{"formula": "Sr2SnTiO6", "sg": "Fm-3m", "case": "-1.2% uniaxial strain along [110]", "xc": "PET-OMAD-S+D3(BJ) (machine-learned potential)", "V/N [A^3/atom]": 12}
{"formula": "In6P2As3Sb", "sg": "Cm", "xc": "PBEsol", "V/N [A^3/atom]": 28}
{"formula": "Sr2HfSnO6", "sg": "Fm-3m", "case": "at a pressure of 3 GPa", "xc": "MACE-MPA-0 (machine-learned potential)", "V/N [A^3/atom]": 14}
{"formula": "Se (elemental selenium)", "sg": "P3121", "case": "+2% [11-20] uniaxial strain", "xc": "PET-OMAD-S+D3(BJ) (machine-learned potential)", "V/N [A^3/atom]": 22, "experimental value": "unstrained Se (P3221): volume = 27.10 Å³/atom (diffraction)"}
{"formula": "BiTeCl", "sg": "P63mc", "xc": "PBE+D3(BJ)", "V/N [A^3/atom]": 32}
{"formula": "Al2GeO5", "sg": "Pnma", "xc": "PBEsol", "V/N [A^3/atom]": 11}
{"formula": "BaSr2Sn3O9", "sg": "P4/mmm", "case": "(001)-plane biaxial strain: -0.8%", "xc": "PBEsol", "V/N [A^3/atom]": 13}
{"formula": "LiInNCl", "sg": "R3m", "xc": "PET-OMat-S+D3(BJ) (machine-learned potential)", "V/N [A^3/atom]": 15}